Ca3Al2Si3O12 garnet | HSE06, on the structure from r²SCAN | HSE06 electronic dielectric constant: 2.98
As2TeS2 [R-3m] | HSE06, on the structure from r²SCAN+rVV10 | HSE06 electronic dielectric constant: 25.47
orthorhombic SnTe [Pnma, No. 62] | HSE06, on the structure from r²SCAN+rVV10 | HSE06 electronic dielectric constant: 19.30 [observed: SnTe (Fm-3m): electronic permittivity 45]
tetragonal RbAg2PO4 [I-42m, No. 121] | HSE06, on the structure from r²SCAN | HSE06 electronic dielectric constant: 3.15
monoclinic Ti2VO5 [C2/c, No. 15] | HSE06, on the structure from r²SCAN+U | HSE06 electronic dielectric constant: 8.35
monoclinic ordered Sc0.25Ga0.75N [Cm, No. 8] | HSE06, on the structure from r²SCAN | HSE06 electronic dielectric constant: 5.41
monoclinic Na2ZrSe3 [C2/m, No. 12] | HSE06, on the structure from r²SCAN | HSE06 electronic dielectric constant: 6.21
rhombohedral ZnHfO3 [R3c, No. 161] | HSE06, on the structure from r²SCAN | HSE06 electronic dielectric constant: 4.10
Y3Ga5O12 [Ia-3d] | HSE06, on the structure from r²SCANh | HSE06 electronic dielectric constant: 3.65 [observed: electronic permittivity 3.72 (garnet)]
monoclinic ZnWO4 [P2/c, No. 13] | HSE06, on the structure from r²SCANh | HSE06 electronic dielectric constant: 4.50
orthorhombic MnTeO3 [Pnma, No. 62] | HSE06, on the structure from r²SCAN+U | HSE06 electronic dielectric constant: 4.48
monoclinic BaPd2S3 [P2_1/m, No. 11] | HSE06, on the structure from r²SCAN+rVV10 | HSE06 electronic dielectric constant: 7.57